DFT results

Crystal; Space group; Case; experiment; Method; Remark; ω_max(Γ) [cm^-1]
ordered Sn₀.₁₂₅Ge₀.₆₂₅Si₀.₂₅; Cmm2, orthorhombic; (001) in-plane biaxial strain of +4.5%, no out-of-plane cell relaxation; -; PET-OMat-S (machine-learned potential); without LO-TO splitting; 330
Al₄AsO₃; I4/mmm, tetragonal; -; -; HSE06; without LO-TO splitting; 758
GeV₃C₃Sn; Amm2, orthorhombic; -; -; HSE06; without LO-TO splitting; 705
GaNi₂Y₂; Immm, orthorhombic; (001) plane strained biaxially by +1.5%; -; PBEsol; without LO-TO splitting; 195
chalcopyrite ZnSiP2; I-42d; -3% uniaxial strain along [110]; unstrained ZnSiP2 (I-42d): highest zone-centre phonon 494 cm⁻¹ (optical phonon spectroscopy); r2SCAN+D3(BJ)-ATM; without LO-TO splitting; 505
SmKSe₂; R3̄m, rhombohedral; -; -; PET-OMat-S (machine-learned potential); without LO-TO splitting; 168
Mg2PbZnSe4; I-42m; -; -; PBEsol; without LO-TO splitting; 267
ordered Cd₀.₂₅Zn₀.₇₅O; P4̄m2, tetragonal; -0.5% [001] uniaxial strain; -; MACE-MPA-0 (machine-learned potential); without LO-TO splitting; 509
Tl₂NaKI₄; P2/m, monoclinic; under uniaxial strain of +3% in the [100] direction, other dimensions fixed; -; r2SCAN; without LO-TO splitting; 121
LaYAuZn; F-43m; -; -; PET-MAD-S 1.6 (machine-learned potential); without LO-TO splitting; 129
SiCl₄; I4̄2m, tetragonal; fixed SiBr₄ cell; -; r2SCAN+D3(BJ); without LO-TO splitting; 593
Ru₂C; Pnnm, orthorhombic; fixed Co₂C cell; -; PBEsol; without LO-TO splitting; 981
RhGaS; Pmn21; -; -; PBEsol; without LO-TO splitting; 409
Cu₃AsS₄; P4̄3m, cubic; (111) plane strained biaxially by +3%; -; PBEsol; without LO-TO splitting; 315
Pt₂SnS₄Se₂; P3m1, trigonal; +3% [11̄00] uniaxial strain; -; HSE06+D3(BJ); without LO-TO splitting; 350
SrCs₂F₄; I4/mmm, tetragonal; (001) plane strained biaxially by +1%; -; PET-OMAD-S+D3(BJ) (machine-learned potential); without LO-TO splitting; 363